Calculated properties

At the r²SCAN level, La3GdHf4O14 (R-3m, No. 166) shows a theoretical least direct gap of 4.36 eV and a theoretical band gap with spin-orbit coupling of 4.11 eV.

At the GW (G₀W₀@r²SCAN) level, BaP3 (C2/m) shows a theoretical least direct gap of 1.46 eV, a quasiparticle weight at valence top of 0.75, a quasiparticle weight at conduction bottom of 0.78, a theoretical band gap with spin-orbit coupling of 1.30 eV and a theoretical least direct gap with spin-orbit coupling of 1.46 eV.

At the HSE06 level, C17H19NO2S (Cc, No. 9) shows a theoretical least direct gap of 3.82 eV and a theoretical band gap with spin-orbit coupling of 3.82 eV.

At the HSE06 level, Cs2TeS2 (Cmc21) shows a theoretical least direct gap of 2.10 eV, a theoretical band gap with spin-orbit coupling of 2.06 eV and a theoretical least direct gap with spin-orbit coupling of 2.09 eV.

According to HSE06, YbFeF6 (R-3, No. 148) has a theoretical least direct gap of 5.90 eV.

According to HSE06, BGGSe (C2/c, No. 15) has a theoretical least direct gap of 2.28 eV and a theoretical band gap with spin-orbit coupling of 2.28 eV. In experiments on BaGa2GeSe6 (R3), the band gap is 2.81 eV. In experiments on BaGa2GeSe6 (alloy, R3), the band gap is 2.22 eV.

At the HSE06 level, LiYBe2H8 (P-3m1) shows a theoretical least direct gap of 4.51 eV and a theoretical band gap with spin-orbit coupling of 4.29 eV.

According to r²SCAN+rVV10, C6H4CuN4O2 (P2_12_12_1, No. 19) has a theoretical least direct gap of 1.15 eV.

At the HSE06 level, ternary skutterudite Ge3Ir2Se3 (R-3) shows a theoretical least direct gap of 1.40 eV, a theoretical band gap with spin-orbit coupling of 1.41 eV and a theoretical least direct gap with spin-orbit coupling of 1.41 eV.

At the HSE06 level, iron oxyfluoride (Pmmn, No. 59) shows a theoretical least direct gap of 3.51 eV.

According to HSE06, Pb8MnFe2F24 (P2_1/c, No. 14) has a theoretical least direct gap of 2.83 eV and a theoretical band gap with spin-orbit coupling of 2.81 eV.

At the r²SCAN+rVV10 level, C8H8CuN10O4 (P2_1/c, No. 14) shows a theoretical least direct gap of 1.90 eV.

According to HSE06, KMnBr2Cl (P4/mmm, No. 123) has a theoretical least direct gap of 4.72 eV.

According to r²SCAN, LaPdSbO6 (P-31c, No. 163) has a theoretical least direct gap of 2.27 eV and a theoretical band gap with spin-orbit coupling of 2.26 eV.

At the HSE06 level, Ca5Co2Sc2O12 (C2, No. 5) shows a theoretical least direct gap of 3.15 eV.

According to HSE06, WO(AsO4) (C2/c) has a theoretical least direct gap of 1.12 eV.